First-principles data

1. GaCoRhTi (space group I-4m2, No. 119): DFT (PBEsol) formation enthalpy -0.69 eV atom⁻¹
2. AlHf3As (space group Cmcm, No. 63): DFT (r2SCAN) formation enthalpy -0.51 eV atom⁻¹
3. Re2S2TeSe (space group Imm2): r2SCAN-L (remark: doubtful: it includes the strain energy of another functional's geometry) formation enthalpy -0.48 eV atom⁻¹
4. C54H58Si2 (space group P-1, No. 2): DFT-LDA (remark: doubtful: it includes the strain energy of another functional's geometry) formation enthalpy -0.06 eV atom⁻¹
5. KAlTe2 (space group Cccm): AM05 (remark: doubtful: it includes the strain energy of another functional's geometry) formation enthalpy -0.75 eV atom⁻¹
6. BiAsS3 (space group R3m, No. 160): PET-OMAD-S (machine-learned potential) (remark: doubtful: it includes the strain energy of another functional's geometry) formation enthalpy -0.21 eV atom⁻¹
7. ScYLa2O6 (space group P-6m2, No. 187): DFT (PBEsol) formation enthalpy -3.31 eV atom⁻¹
8. Al6CoGe2 (space group P-6, No. 174): DFT-LDA (remark: doubtful: it includes the strain energy of another functional's geometry) formation enthalpy -0.12 eV atom⁻¹
9. γ-TiAl (space group P4/mmm): RPA@r2SCAN formation enthalpy -0.42 eV atom⁻¹; vs observed: formation enthalpy = -72.7 kJ/mol
10. Ti2ZnN (space group P63/mmc): DFT (PBEsol) formation enthalpy -1.14 eV atom⁻¹
11. C2H5F6N2Bi (space group P21/c, No. 14): rVV10 formation enthalpy -1.04 eV atom⁻¹
12. HfZrVTe6 (space group R3): rVV10 formation enthalpy -0.60 eV atom⁻¹
13. ZrRhAgSn (space group F-43m): LAK formation enthalpy -0.38 eV atom⁻¹
14. VZrHf2O8 (space group P-42m, No. 111): DFT (PBEsol) formation enthalpy -3.20 eV atom⁻¹
15. Lu8AsPS4 (space group Amm2, No. 38): MACE-MPA-0 (machine-learned potential) formation enthalpy -1.44 eV atom⁻¹
16. MoVSeTe3 (space group P3m1): rVV10 formation enthalpy -0.30 eV atom⁻¹
17. AuAg2K3As2 (space group P1, No. 1): DFT (r2SCAN) formation enthalpy -0.50 eV atom⁻¹
18. BiSnCaBaO6 (space group F-43m, No. 216): WC (remark: doubtful: it includes the strain energy of another functional's geometry) formation enthalpy -1.96 eV atom⁻¹
19. W3MoS2Se4Te2 (space group P3m1): r2SCAN+D3(BJ) formation enthalpy -0.56 eV atom⁻¹
20. NbO2 (space group Pbca, No. 61): DFT (r2SCAN) formation enthalpy -2.72 eV atom⁻¹; vs observed: NbO2 (I41/a): formation enthalpy = -796 kJ/mol (298 K, thermochemical tables)
21. Ag2AlH5 (space group P4/mmm): mBEEF formation enthalpy 0.47 eV atom⁻¹
22. HgPb2S2I2 (space group C2/m, No. 12): SCAN+rVV10 formation enthalpy -0.63 eV atom⁻¹
23. BaCdAsF (space group P4/nmm): SevenNet-0 (machine-learned potential) formation enthalpy -1.87 eV atom⁻¹
24. Rh4Au2Ni5 (space group P-1): DFT-LDA (remark: doubtful: it includes the strain energy of another functional's geometry) formation enthalpy 0.14 eV atom⁻¹
25. ordered Al0.4Ga0.6As (space group Imm2, No. 44): DFT (PBEsol) formation enthalpy -0.36 eV atom⁻¹
26. SnMgH6 (space group R-3, No. 148): SevenNet-0 (machine-learned potential) formation enthalpy 0.11 eV atom⁻¹
27. CsBe4As2P (space group C2/m): hybrid DFT (HSE06) formation enthalpy -0.28 eV atom⁻¹
28. IrTi5 (space group C2/m, No. 12): hybrid DFT (HSE06) (remark: doubtful: it includes the strain energy of another functional's geometry) formation enthalpy -0.37 eV atom⁻¹
29. NiCr3Na4O8 (space group P2/m, No. 10): PBE+U formation enthalpy -2.04 eV atom⁻¹
30. Cs2PbSi (space group Cmcm): DFT (r2SCAN) (remark: doubtful: it includes the strain energy of another functional's geometry) formation enthalpy 0.07 eV atom⁻¹
31. ZrTiO4 (space group R-3m): MACE-MPA-0 (machine-learned potential) formation enthalpy -3.17 eV atom⁻¹; vs observed: ZrTiO4 (Pbcn): formation enthalpy = -2024.1 kJ/mol, or -3.4964 eV/atom (298 K)
32. AlRhPu (space group P-62m, No. 189): mBEEF (remark: not the ground state; doubtful: it includes the strain energy of another functional's geometry) formation enthalpy -0.81 eV atom⁻¹